{"formula": "Ca2FeO3Cl", "sg": "P4/nmm", "xc": "r2SCAN", "lowest zone-centre optical mode frequency [cm^-1]": 53}
{"formula": "SiY2", "sg": "Cmcm, No. 63", "xc": "r2SCAN", "r2SCAN square-wire resistivity ρ (w = 8 nm, T = 300 K, any SOC correction included) [uOhm cm]": 87.5, "Drude relaxation time at 300 K [fs]": 26.1, "phonon-limited resistivity at 77 K from the Ziman formula (r2SCAN, including any spin-orbit correction) [uOhm cm]": 10.74, "r2SCAN plasma frequency [eV]": 1.75, "(1/ρ)(dρ/dT) of the phonon-limited resistivity at 300 K in r2SCAN with any SOC correction [% per K]": 0.358, "maximum-to-minimum directional resistivity ratio from r2SCAN with any spin-orbit coupling correction": 1.90}
{"formula": "CaO6Sc4", "sg": "C2/m, No. 12", "xc": "r2SCAN", "magnetization M [Bohr magnetons per atom]": 0.0}
{"formula": "Li2O3Ti", "sg": "C2/m, No. 12", "xc": "r2SCAN", "shear modulus of elasticity [GPa]": 80, "Young's modulus (Y) [GPa]": 196}
{"formula": "MnPd3Ge2", "sg": "Pnma", "case": "(001) surface", "xc": "r2SCAN", "workfunction [eV]": 4.9}
{"formula": "Ba4Fe2I5S4", "sg": "I4/m, No. 87", "xc": "r2SCAN", "ΔHf [eV atom⁻¹]": -1.8}
{"formula": "PtSiSr", "sg": "P-6m2, No. 187", "xc": "r2SCAN", "bulk elastic modulus [GPa]": 84}
{"formula": "SrZrO3", "sg": "Pnma", "xc": "r²SCAN, of the electrons alone, at long wavelengths", "optical birefringence": 0.009, "index of refraction": 2.061}
{"formula": "As2H2KO8Sc", "sg": "C2/c, No. 15", "xc": "r²SCAN+rVV10", "volume per atom [A^3/atom]": 13, "experiment": "volume = 13.69 Å³/atom (293 K, diffraction)"}
{"formula": "Bi2Ca3Te6", "sg": "R-3m, No. 166", "xc": "strained cells' levels (r²SCAN, without spin-orbit coupling)", "conduction-band deformation potential [eV]": 3.0}
{"formula": "BiCsZn", "sg": "P4/nmm, No. 129", "xc": "r²SCAN+rVV10", "shear modulus of elasticity [GPa]": 9, "Young's modulus (Y) [GPa]": 23}
{"formula": "C3Nb2Ta2", "sg": "C2/m, No. 12", "xc": "the Boltzmann equation for a metal (on r²SCAN's electron-phonon coupling, with PBEsol's spin-orbit correction)", "r2SCAN electron mean free path at 300 K, including any spin-orbit correction [nm]": 6.5, "intrinsic (phonon-limited) resistivity ρ at 300 K [uOhm cm]": 24.54, "r2SCAN square-wire resistivity ρ (w = 8 nm, T = 300 K, any SOC correction included) [uOhm cm]": 37.1, "r2SCAN Drude scattering time τ of electrons at 300 K, including any SOC correction [fs]": 11.3, "maximum-to-minimum directional resistivity ratio from r2SCAN with any spin-orbit coupling correction": 1.24, "phonon-limited resistivity at 300 K along the most conductive direction (r2SCAN, with any spin-orbit correction) [uOhm cm]": 22.35}
{"formula": "BiGdNa", "sg": "I4/mmm, No. 139", "xc": "r²SCAN+rVV10", "ΔHf [eV atom⁻¹]": -0.6}
{"formula": "RuSiU(1 1 2) surface", "sg": "Pnma, No. 62", "xc": "r2SCAN", "workfunction [eV]": 3.6}
{"formula": "Cr5Li4O16Ti3", "sg": "Cm, No. 8", "xc": "Boltzmann equation in r²SCAN+U", "proportion of κ_lat due to intermode phonon tunnelling at 300 K (Boltzmann transport, r²SCAN+U) [%]": 14.66, "mean relative phonon linewidth at 300 K (BTE, r2SCAN+U) [%]": 2.98}
{"formula": "CaO4Y2", "sg": "Pnma, No. 62", "xc": "PBE0", "ΔHf [eV atom⁻¹]": -3.5}